[MACE-MPA-0 (machine-learned potential)] rhombohedral yttrium niobium selenide Y6NbSe12 (R-3): incompressibility = 43 GPa
[DFT (PBEsol)] CuAu-type CuInS2: incompressibility = 76 GPa [lab value: CuInS2 (I-42d): bulk modulus 75 GPa]
[SevenNet-0 (machine-learned potential)] rhombohedral barium zirconium nickel antimonide BaZrNi2Sb2 (R3m): incompressibility = 58 GPa
[DFT (PBEsol)] BaFePdP2 (F222), on the lattice of BaFeNiP2 (remark: doubtful: the cells may be in different spin or electronic states, so their differences needn't come from the stated change): incompressibility = 116 GPa
[DFT (PBEsol)] tetragonal strontium palladium hydride Sr2PdH4 (I4/mmm): incompressibility = 42 GPa
[DFT (r2SCAN)] cubic nickel gallium carbide Ni3GaC (Pm-3m): incompressibility = 216 GPa
[MACE-MPA-0 (machine-learned potential)] tetragonal intermetallic WPt7 (I4/mmm): incompressibility = 269 GPa
[PET-OMAD-S (machine-learned potential)] BeMg2SSe2 (Imm2): incompressibility = 58 GPa
[PET-OMat-S (machine-learned potential)] YPd2Al3 (P6/mmm), on the lattice of UPd2Al3: incompressibility = 114 GPa
[SevenNet-0 (machine-learned potential)] Ir3RuTe8 (R-3): incompressibility = 122 GPa
[PET-OMat-S (machine-learned potential)] monoclinic intermetallic CrMoIr2 (P2/m): incompressibility = 284 GPa
[DFT (PBEsol)] rhombohedral rubidium potassium copper arsenide RbK4CuAs2 (R-3m): incompressibility = 19 GPa
[MACE-MPA-0 (machine-learned potential)] trigonal Ca2Ni3CuSnSi (P3m1): incompressibility = 64 GPa
[DFT (PBEsol)] monoclinic intermetallic Ti2Nb4Ni9 (C2/m): incompressibility = 199 GPa
[DFT (LDA)] CrIr7 (Fm-3m): incompressibility = 384 GPa
[DFT (r2SCAN)] tetragonal intermetallic Pd2AuIn (P4/mmm): incompressibility = 154 GPa
[PET-MAD-S 1.6+D3(BJ) (machine-learned potential)] triclinic ordered Ca0.5Ba0.5PTe1.5Se1.5 (P1): incompressibility = 26 GPa
[DFT (r2SCAN)] orthorhombic intermetallic V5Pb (Cmmm): incompressibility = 170 GPa
[PET-OMAD-S (machine-learned potential)] rhombohedral ordered Sn2.5Ge1.5C (R3m): incompressibility = 68 GPa
[MACE-MPA-0 (machine-learned potential)] monoclinic intermetallic Ni6Ag2SnPb11 (Pm): incompressibility = 58 GPa
[DFT (r2SCAN)] monoclinic intermetallic Ba2Zn2Sn (C2/c): incompressibility = 31 GPa
[DFT (r2SCAN)] trigonal molybdenum chromium gallium carbide MoCrGaC (P-3m1): incompressibility = 198 GPa
[DFT (r2SCAN)] antiperovskite Y3TlC: incompressibility = 83 GPa
[DFT (r2SCAN)] 4H-Si (P63/mmc): incompressibility = 98 GPa [lab value: Si (Fd-3m): bulk modulus 97.7 GPa]